DFT results

ZnIn2SnO6 (R3) was studied in an optimally tuned hybrid with spin-orbit coupling, where its calculated band gap equals 3.53 eV.
Within DFT (r2SCAN), Zr6RuO (Pmc21) is found to have a calculated band gap of 0.00 eV.
Within DFT (r2SCAN), YHfZr2N4 (Cmmm) is found to have a calculated band gap of 0.00 eV.
Within hybrid DFT (HSE06), MnCr2S4 (C2/m) is found to have a calculated band gap of 1.85 eV.
CuP2 (P21/c) was studied in hybrid DFT (HSE06), where its calculated band gap equals 1.52 eV. As measured, CuP2 (P21/c) has a band gap of 1.55 eV (optical absorption edge at room temperature).
Pd8Pt7TaF48 (P-1) was studied in r2SCAN0, where its calculated band gap equals 2.26 eV.
Within hybrid DFT (HSE06), CsCrO3Cl (P21/c) is found to have a calculated band gap of 4.39 eV.
Within r2SCAN+rVV10, Ag3CdF6 (P21/c) is found to have a calculated band gap of 0.35 eV.
LiCu7In8S16 (I-4) was studied in r2SCANh, where its calculated band gap equals 1.24 eV.
Within hybrid DFT (HSE06), InSe3 (P1) is found to have a calculated band gap of 1.52 eV.
Within an optimally tuned hybrid with spin-orbit coupling, chalcopyrite CuAlS2 (I-42d) is found to have a calculated band gap of 3.54 eV. In experiments on CuAlS2 (I-42d), the band gap is 3.5 eV (optical absorption and thermoreflectance).
Rh3SnTe5 (P2/m) was studied in DFT (r2SCAN), where its calculated band gap equals 0.00 eV.
KYRuH6 (F-43m) was studied in evGW0, where its calculated band gap equals 3.94 eV.
LaI3 (Cmcm) was studied in hybrid DFT (HSE06), where its calculated band gap equals 2.65 eV. In the lab, it shows a band gap of 3.3 eV.
Within DFT (r2SCAN), La3Pd3Zn8 (Immm) is found to have a calculated band gap of 0.00 eV.
Bi2MgTe4 (R-3m) was studied in hybrid DFT (HSE06), where its calculated band gap equals 1.36 eV.
Within hybrid DFT (HSE06), NdP3O9·3H2O (P-6) (remark: 4f levels left out) is found to have a calculated band gap of 7.37 eV.
MgBeSi2P4 (I-42m) was studied in an optimally tuned hybrid, where its calculated band gap equals 1.62 eV.
Ag3CuGa20S32 (I-42m) was studied in DD-r2SCANH with spin-orbit coupling, where its calculated band gap equals 2.66 eV.
Within hybrid DFT (HSE06), double perovskite Sr2MgUO6 is found to have a calculated band gap of 4.04 eV.
Within hybrid DFT (HSE06), Rb3TcN3 (P21/c) is found to have a calculated band gap of 2.24 eV.
Hg4BeTe5 (I-4) was studied in G0W0 with spin-orbit coupling, where its calculated band gap equals 0.41 eV.
Within HSEsol, K2NaInAs2 (Ibam) is found to have a calculated band gap of 1.35 eV.
LiHg2AlSe4 (I-4) was studied in r2SCAN+rVV10, where its calculated band gap equals 1.36 eV.